Computed values

crystal	symmetry	theory	formation energy from the elements [eV per atom]	experiment
Bi2WO6	C2/m	r2SCAN	-1.8	Bi2WO6 (Pca21): formation enthalpy -1441 kJ/mol (oxide-melt solution calorimetry)
L21 Au2MnAl	-	r2SCAN	-0.4	-
PbSbO2Cl	I4mm	HSE06+D3	-1.3	-
CuIn2AsSe2	I-4m2	r²SCAN+rVV10	-0.5	-